Calculated properties

LaY2Ag4Sn4 [Immm]; r2SCAN; formation energy -0.6 eV per atom
sodium neptunium oxide Na$_{4}$NpO$_{5}$ [I4/m]; r2SCAN+U; nearest neighbours (Np–O) 2.00 Å; nearest neighbours (Na–O) 2.33 Å
C12H8Cl2N4Ni [Fdd2]; r2SCAN+rVV10; hole mass (along c) 6.8 m_e
sodium zinc gallium chloride NaZn$_{2}$GaCl$_{6}$ [C2/c]; r2SCAN with spin–orbit coupling; valence spin splitting 0.00 meV; valence spin splitting coefficient α 0.00 eV Å; conduction spin splitting 0.00 meV; conduction spin splitting coefficient α 0.00 eV Å
copper zinc gallium selenide CuZnGaSe$_{3}$ [Cm]; r2SCAN; distance to the next valence band 0.26 eV
NiAu4Zn3 [P4/mmm]; r2SCAN; wavelength (dip in reflectance) 400 nm; reflectance (dip in reflectance) 51 %
cesium copper niobium telluride CsCu$_{2}$NbTe$_{4}$ [Pna2$_{1}$]; r2SCAN+rVV10; electrons per atom (filled shells, Te 5s) 1.8; band centre from the valence band top (filled shells, Te 5s) -11.03 eV; electrons per atom (filled shells, Te 5p) 4.5; band centre from the valence band top (filled shells, Te 5p) -2.51 eV
cesium magnesium uranium bromide CsMgUBr$_{6}$ [P$\bar{3}$1c]; r2SCAN+U; electron density of states mass 6.8 m_e; effective density of conduction states at 300 K 4.5e+20 per cm³; distance to the next conduction band of its spin 0.00 eV; distance to the conduction bottom of the other spin 0.23 eV; hole density of states mass 35 m_e; effective density of valence states at 300 K 5.2e+21 per cm³
strontium ytterbium protactinium oxide Sr$_{2}$YbPaO$_{6}$ [R$\bar{3}$m]; r2SCAN; site moments (Yb) 0.93 μB
Y-Rh-Ga compound Y$_{4}$Rh$_{9}$Ga$_{5}$ [R$\bar{3}$m]; r2SCAN; electrons per atom (filled shells, Y 4d) 1.9; band centre from the Fermi level (filled shells, Y 4d) -2.36 eV; electrons per atom (filled shells, Rh 4d) 8.4; band centre from the Fermi level (filled shells, Rh 4d) -2.40 eV; electrons per atom (filled shells, Ga 4s) 1.1; band centre from the Fermi level (filled shells, Ga 4s) -7.08 eV
MgZnNiMnTi4O12 [P1]; r2SCAN+U; elastic constant (C11) 338 GPa; elastic constant (C12) 120 GPa; elastic constant (C13) 148 GPa; elastic constant (C22) 263 GPa; elastic constant (C23) 112 GPa; elastic constant (C33) 337 GPa
cesium calcium manganese chloride Cs$_{4}$CaMn$_{3}$Cl$_{12}$ [Im$\bar{3}$m]; r2SCAN+U+rVV10; mean electron effective mass 2.40 electron masses
La3Cu2Sn4 [C2/m]; r2SCAN; colour CIELAB (L*) 76; colour CIELAB (a*) 2; colour CIELAB (b*) 0.00; colour CIELAB (C*) 3
chromium(III) vanadate [C2/m]; r2SCAN+U; mean spins with what they induce (Cr) 3 μB
Y-Nb-Co compound Y$_{2}$NbCo$_{2}$ [Immm]; r2SCAN; mean Bader basin volume (Y) 16.4 Å³; mean Bader basin volume (Nb) 23.0 Å³; mean Bader basin volume (Co) 20.7 Å³
yttrium scandium antimonide YScSb [P4/nmm]; r2SCAN; field gradient Vzz (Y) -4.76 ×10²¹ V/m²; field gradient's asymmetry (Y) 0.00; field gradient Vzz (Sc) 0.01 ×10²¹ V/m²; field gradient Vzz (Sb) 3.03 ×10²¹ V/m²; field gradient's asymmetry (Sb) 0.00; quadrupole coupling size (Sb) 39.8 MHz
La-Co-Ga compound La$_{4}$Co$_{3}$Ga$_{16}$ [P4/mmm]; r2SCAN; resistivity times mean free path along worst axis 103 ×10⁻¹⁶ Ω m²
C12H14AgN7O3 [C2/c]; r2SCAN+rVV10; volume 9 Å³ per atom
Mg-Bi compound Mg$_{5}$Bi [Cmmm]; r2SCAN; mean Bader charge (Mg) 0.52 e; mean Bader charge (Bi) -2.59 e
strontium selenate [I4$_{1}$/amd]; r2SCAN; mean electron effective mass 0.55 electron masses
HfTiCSe [P$\bar{3}$m1]; r2SCAN; states at the Fermi level per eV per atom of its element (Hf 5d) 0.17; states at the Fermi level per eV per atom of its element (Ti 3d) 0.44; states at the Fermi level per eV per atom of its element (C 2p) 0.024; states at the Fermi level per eV per atom of its element (Se 4p) 0.027
holmium rhodium germanide HoRhGe [Pnma]; r2SCAN; states at the Fermi level 0.39 per eV per atom
ordered In$_{0.5}$Al$_{0.5}$Te [I$\bar{4}$2d]; r2SCAN+rVV10; distance to the next valence band 0.72 eV
niobium vanadium telluride NbV$_{3}$Te$_{8}$ [Cm]; r2SCAN+rVV10; bulk modulus 30 GPa
Hg$_{2}$GeF$_{8}$ [C2/m]; r2SCAN; electron mass (at 4° from [10−1]) 0.39 m_e; electron mass (at 26° from the normal to the ab plane) 0.40 m_e; electron mass (along b) 0.52 m_e
Ta-Nb-Pd compound TaNb$_{2}$Pd [Cmmm]; r2SCAN; mean Bader charge (Ta) 0.00 e; mean Bader charge (Nb) 0.41 e; mean Bader charge (Pd) -0.81 e
Fr$_{2}$TaAt$_{6}$ [I4/mmm]; HSE06; calculated least direct gap 0.96 eV
MgZn3O4 [Pmn21]; r2SCAN; r2SCAN gap without the coupling 1.95 eV [measured: Mg0.25Zn0.75O (alloy, wurtzite, P63mc): band gap = 3.8 eV (film, 300 K, optical absorption)]
ordered Hf$_{0.25}$Zr$_{0.75}$As [P3m1]; r2SCAN; plasma frequency 2.95 eV; rms Fermi velocity 4.46 ×10⁵ m/s; resistivity times mean free path 27.6 ×10⁻¹⁶ Ω m²; lowest plasma frequency 2.25 eV; highest plasma frequency 3.24 eV; resistivity times mean free path along best axis 23.7 ×10⁻¹⁶ Ω m²
Sr-Au-Ga compound SrAu$_{10}$Ga$_{2}$ [Fmmm]; r2SCAN; interband ε2 (3 eV) 6.7; interband ε2 (5 eV) 4.9
ScCu4ZnAl2 [P4/mmm]; r2SCAN; elastic constant (C11) 218 GPa; elastic constant (C12) 36.1 GPa; elastic constant (C13) 113 GPa; elastic constant (C33) 128 GPa; elastic constant (C44) 76.4 GPa; elastic constant (C66) 33.2 GPa
Li$_{6}$VAt$_{8}$ [Fm$\bar{3}$m]; r2SCAN+rVV10; sizes of spin moments (with spin-orbit coupling, V) 2.76 μB